Simulation summary

TASK gives Al$_4$SiC$_4$ in P6$_3$mc, hexagonal a computed energy gap of 1.77 eV. Experimentally, it has a band gap of 2.5 eV (hexagonal wurtzite-type Al4SiC4, phase modulated spectroscopic ellipsometry).
r²SCAN+D3(BJ) gives C$_{10}$H$_8$Br$_2$Cl$_2$N$_2$Pt in P$\bar{1}$, triclinic (under 4 GPa pressure) (remark: without LO-TO splitting) a maximum zone-center phonon frequency (no LO-TO splitting) of 3238 cm^-1.
TASK gives Cd2SeTe in P4/nmm a DOS near E$_F$ (about ±0.2 eV) of 0.109 states/eV per atom.
HSE12s predicts that Fe$_2$Rh$_8$Zn$_2$SnPb$_3$ in I4/mmm, tetragonal (+0.8% [001] uniaxial strain) (remark: doubtful: the run may have ended in a false, metastable or unconverged electronic or spin state) has a net magnetic moment μ of 0.56 Bohr magnetons per atom.
hybrid DFT (HSE06) predicts that Na$_2$PtC$_6$N$_6$ in P$\bar{3}$1m, trigonal ((0001) biaxial strain, ε = +0.5%) has a (0001) out-of-plane strain of -0.489 %.
EAM (force field) gives ZrPt$_5$Co$_2$ in I4/mmm, tetragonal a G$_{Hill}$ of 42.42 GPa, a Hill-averaged Young's modulus of 118.9 GPa, an elastic constant C$_{11}$ of 256.9 GPa, an elastic constant C$_{12}$ of 181.8 GPa, an elastic constant C$_{13}$ of 181.4 GPa and an elastic constant C$_{33}$ of 219.1 GPa.
mBJ gives Hf$_2$RuNiBi$_2$ in I$\bar{4}$2d, tetragonal an electron effective mass m* of 0.58 m₀.
hybrid DFT (HSE06) gives Y4CoNi3Ga8 in Cm a computed energy gap of 0.00 eV.
OFR2 gives Ti$_{12}$AlSi$_5$C$_6$ in P$\bar{6}$2m, hexagonal (remark: doubtful: it includes the strain energy of another functional's geometry) a ΔE$_f$ of -0.87 eV atom⁻¹.
AM05+U predicts that FrCrSe$_2$ in R$\bar{3}$m, rhombohedral has a volume per atom of 27.0 Å^3/atom.
DFT (PBEsol) predicts that Sc$_3$In$_3$SnSe$_8$ in R$\bar{3}$m, rhombohedral (under 2 GPa pressure) has a DOS near E$_F$ (about ±0.4 eV) of 0.247 states/eV per atom.
MEAM (force field) gives Pd$_3$Co in P6$_3$/mmc, hexagonal a volume per atom of 13.6 Å^3/atom.
DFT (r2SCAN) predicts that body-centered cubic elemental tantalum ((111) biaxial strain, ε = +0.5%) has a DOS near E$_F$ (about ±0.2 eV) of 1.288 states/eV per atom, a Fermi-surface average of v$_F$ of 6.084 10⁵ m/s, an E(ε) − E(0) of 0.804 meV per atom and an average in-plane stress (tensile positive) of 1.339 GPa.
PBEsol+SOC predicts that La2InTe in R-3m has a DOS near E$_F$ (about ±0.2 eV) of 0.612 states/eV per atom.
CAM-B3LYP predicts that K$_4$TlInCl$_6$ in C2/m, monoclinic ((010) biaxial strain, ε = +0.5%) has a computed direct gap E$_g$,dir of 7.115 eV.
PET-OMAD-S (machine-learned potential) predicts that Cs$_4$HgP$_2$ in R$\bar{3}$m, rhombohedral has a ΔE$_f$ of -0.39 eV atom⁻¹.
MS-B86bl predicts that Fr$_2$PdF$_5$ in P4/mmm, tetragonal ((001) biaxial strain, ε = +0.5%) has a DOS near E$_F$ (about ±0.2 eV) of 0.071 states/eV per atom.
DFT-LDA predicts that orthorhombic SiSe2 in Ibam (+3% biaxial strain in the (001) plane) (remark: without LO-TO splitting) has a maximum zone-center phonon frequency (no LO-TO splitting) of 506 cm^-1. In experiments on unstrained SiSe2 (bulk chain structure of edge-sharing tetrahedra, Ibam), the highest zone-centre phonon is 515 cm⁻¹ (Raman).
DFT (r2SCAN) predicts that Mo$_5$S$_6$ in P$\bar{3}$1c, trigonal has a DOS near E$_F$ (about ±0.4 eV) of 0.628 states/eV per atom.
hybrid DFT (HSE06) gives Na2SeS in P63mc (+0.8% biaxial strain in the (10-10) plane) a computed direct gap E$_g$,dir of 1.838 eV, a directionally averaged hole effective mass (harmonic mean) of 0.902 m₀, an E(ε) − E(0) of 0.325 meV per atom and an average in-plane stress (tensile positive) of 0.390 GPa.
hybrid DFT (HSE06) gives L10 NiFe in P4/mmm, tetragonal a DOS near E$_F$ (about ±0.2 eV) of 0.440 states/eV per atom, a near-E$_F$ spin polarization of -55.53 % and a largest atomic spin magnetic moment of 3.163 Bohr magnetons. When Fe0.5Ni0.5 (alloy, Fm-3m) is measured, the ordered moment is 2.6 μB (for Fe, neutron diffraction and magnetometry).
hybrid DFT (HSE06) predicts that ordered SrS$_{0.2}$Se$_{0.8}$ in Immm, orthorhombic has a volume per atom of 30.2 Å^3/atom.
DFT (r2SCAN) gives Zr$_3$Se in Cmcm, orthorhombic (+3% [010] uniaxial strain) a volume per atom of 21.1 Å^3/atom.
r²SCAN+rVV10 gives CI2Se4 in Pna21 (at 2 GPa) a computed direct gap E$_g$,dir of 1.570 eV.